{"formula": "GaLuO₃", "sg": "Imm2, No. 44", "xc": "r2SCAN meta-GGA", "remark": "doubtful: it includes the strain energy of another functional's geometry", "formation energy [eV per atom]": -2.98}
{"formula": "SnSiO4", "sg": "C2221", "case": "+2% biaxial strain in the (001) plane, other dimensions held", "xc": "B3LYP", "theoretical band gap [eV]": 5.08}
{"formula": "α-germanium(II) telluride", "sg": "R3m, No. 160", "case": "+0.8% isotropic strain within the (112̄0) plane", "expt.": "unstrained GeTe (R3m): a = 4.163 Å (powder X-ray diffraction); unstrained GeTe (rhombohedral, R3m): density = 6.18 g/cm³ (300 K)", "xc": "GGA-PBEsol", "lattice constant a [Å]": 4.184, "lattice constant c [Å]": 10.57, "density [g/cm³]": 6.261, "mean distance to the nearest neighbour [Å]": 2.828, "shortest distance from Ge to its first shell of neighbours [Å]": 2.828, "longest distance from Ge to its first shell of neighbours [Å]": 3.169}
{"formula": "WO2Te", "sg": "P4/mmm", "xc": "PW91", "remark": "doubtful: it includes the strain energy of another functional's geometry", "formation energy [eV per atom]": -1.38}